Simulation summary

HSE06 gives rutile stannic oxide a calculated density of 6.921 g/cc, an average distance from each atom to its closest neighbor of 2.060 Å, an a-axis lattice constant of 4.759 Å, a c lattice constant of 3.193 Å and a closest interatomic contact involving tin of 2.060 Å. In experiments on it, the density is 6950 kg/m³ (tetragonal, 293 K) and a = 4.74, c = 3.187 Å (powder, room-temperature XRD).

r2SCAN gives cubic perovskite lead metastannate a calculated density of 9.136 g/cc, an average distance from each atom to its closest neighbor of 2.209 Å, an a-axis lattice constant of 4.081 Å and a mean distance between the tin site and the 6 closest atoms of 2.040 Å. Experiment gives PbSnO3 (phase not stated) a density of 8.1 g/cm³.

HSE06 predicts that MgZnHg<sub>4</sub>S<sub>2</sub>Se<sub>4</sub> (space group Cm) has a calculated density of 6.633 g/cc, an average distance from each atom to its closest neighbor of 2.496 Å, an a-axis lattice constant of 7.291 Å, a length of lattice vector b of 12.69 Å, a c lattice constant of 6.886 Å and a β (conventional cell) of 89.99 deg.

HSE06 predicts that Al2S3 (space group I41md) has a calculated density of 2.074 g/cc, an average distance from each atom to its closest neighbor of 2.227 Å, an a-axis lattice constant of 6.733 Å, a c lattice constant of 10.61 Å and an average first-shell bond length around the S site of 2.270 Å. In experiments on Al2S3 (β, disordered-vacancy wurtzite type, P63mc), the density is 2.495 g/cm³.

r2SCAN predicts that LaInCdTeSe2 (space group Pm) has a calculated density of 5.296 g/cc, an average distance from each atom to its closest neighbor of 2.888 Å, an a-axis lattice constant of 9.195 Å, a length of lattice vector b of 4.464 Å, a c lattice constant of 10.20 Å and a β (conventional cell) of 102.7 deg.

r2SCAN predicts that HgZn<sub>2</sub>SeTe<sub>2</sub> (space group P3m1) has a calculated density of 6.390 g/cc, an average distance from each atom to its closest neighbor of 2.621 Å, an a-axis lattice constant of 4.322 Å, a c lattice constant of 10.69 Å and a mean distance between the mercury site and the 4 closest atoms of 2.746 Å.

PBEsol predicts that Mo<sub>2</sub>V<sub>2</sub>FeCoGa<sub>2</sub> (space group P-4m2) has a calculated density of 8.690 g/cc, an average distance from each atom to its closest neighbor of 2.556 Å, an a-axis lattice constant of 4.200 Å, a c lattice constant of 5.937 Å and a mean distance between the vanadium site and the 8 closest atoms of 2.572 Å.

HSE06 gives Ge<sub>2</sub>ZrSnO<sub>6</sub> (space group Pm) a calculated density of 5.358 g/cc, an average distance from each atom to its closest neighbor of 1.975 Å, an a-axis lattice constant of 4.127 Å, a length of lattice vector b of 5.743 Å, a c lattice constant of 5.903 Å and a β (conventional cell) of 92.08 deg.